HSE06@PBE gives HfZrS4 (Pmmn) a theoretical direct gap Eg,dir of 1.762 eV.

DFT-r2SCAN predicts that MgZnO2 (P-4m2) (-1.5% equibiaxial strain in (001)) has a theoretical direct gap Eg,dir of 2.511 eV. In the lab, MgZnO2 (alloy, P63mc) shows a band gap of 4.5 eV (film).

HSE06@PBE gives HfSi2O6 (C222) (at a pressure of 2 GPa) a theoretical direct gap Eg,dir of 6.997 eV.

HSE06@PBE gives InGaS3 (R3c) (remark: doubtful: the step to a band edge, which was taken from another method's bands, may not hold here) a theoretical direct gap Eg,dir of 1.073 eV. When InGaS3 (P61) is measured, the band gap is 2.73 eV (imaging spectroscopic ellipsometry).

LAK gives Sr6CN2S (P4/mmm) a theoretical direct gap Eg,dir of 0.515 eV.

GFN1-xTB (tight binding) gives SnSi5Ge6 (P-4m2) (+3.38% shear strain between [110] and [001]) a theoretical direct gap Eg,dir of 0.302 eV.

DFT (LDA) gives Al4PAs3 (Amm2) (+2.25% equibiaxial strain in (001)) a theoretical direct gap Eg,dir of 1.249 eV.

DFT-HSE06 gives ScPb2BiO6 (Amm2) a theoretical direct gap Eg,dir of 0.618 eV.

GW (G0W0@PBE) predicts that TiO2 (Fd-3m) (-0.8% strain applied along the [001] axis) has a theoretical direct gap Eg,dir of 5.366 eV. In the lab, unstrained TiO2 (anatase, I41/amd) shows a smallest direct gap of 3.5 eV.

DFT-HSE06 gives an ultrathin sheet of AuGaBr4 (cell parameters taken from AgGaBr4) a theoretical direct gap Eg,dir of 1.980 eV.

GW (G0W0@LDA) gives wurtzite CuCl (P63mc) a theoretical direct gap Eg,dir of 1.821 eV. In the lab, CuCl (F-43m) shows a band gap of 3.5 eV (direct, approximate).

AM05 predicts that ScLu2AlO6 (R3) has a theoretical direct gap Eg,dir of 4.776 eV.

DFT (LDA) predicts that Sn2OF2 (C2/m) (-1% equibiaxial strain in (001)) has a theoretical direct gap Eg,dir of 2.408 eV.

rSCAN gives rock-salt ScN (Fm-3m) (at 15 GPa) a theoretical direct gap Eg,dir of 1.142 eV. Measurements on ScN (rock-salt, Fm-3m) at ambient pressure find a smallest direct gap of 2.1 eV.

HSE06@PBE gives In5Al3N8 (P3m1) a theoretical direct gap Eg,dir of 1.527 eV.

DFT-r2SCAN predicts that MgNb2O6 (Pbcn) has a theoretical direct gap Eg,dir of 4.050 eV. Measurements on MgNb2O6 (Pbcn) find an optical gap of 4.2 eV (single crystal, 15 K, optical absorption edge).

GW (G0W0@LDA) gives Al2PAs (P3m1) a theoretical direct gap Eg,dir of 2.453 eV.

GW (G0W0@PBE) gives ScAl3N4 (P3m1) a theoretical direct gap Eg,dir of 4.462 eV.

HSE06@PBE gives Ca2BiNbO6 (Amm2) (on the lattice of Sr2BiNbO6) a theoretical direct gap Eg,dir of 4.490 eV.

HSE06@PBE predicts that a sheet of Sn2GeMgO4 (-0.8% uniaxial strain along a shortest lattice vector) has a theoretical direct gap Eg,dir of 3.349 eV.

GLLB-SC predicts that Sc2GeSb2Se7 (P-3m1) (+1.5% equibiaxial strain in (0001)) has a theoretical direct gap Eg,dir of 0.849 eV.

HSE06@PBE predicts that an ultrathin sheet of Bi2S3 (+2.4% equibiaxial in-plane strain) has a theoretical direct gap Eg,dir of 1.981 eV.

DFT-PBEsol gives cubic perovskite NaTaO3 ((001) in-plane biaxial strain of +3%, no out-of-plane cell relaxation) a theoretical direct gap Eg,dir of 2.860 eV. In experiments on unstrained NaTaO3 (orthorhombic perovskite, Pnma), the band gap is 4.0 eV.

GW (G0W0@PBE) predicts that Hf2SnO6 (P-3m1) has a theoretical direct gap Eg,dir of 4.445 eV.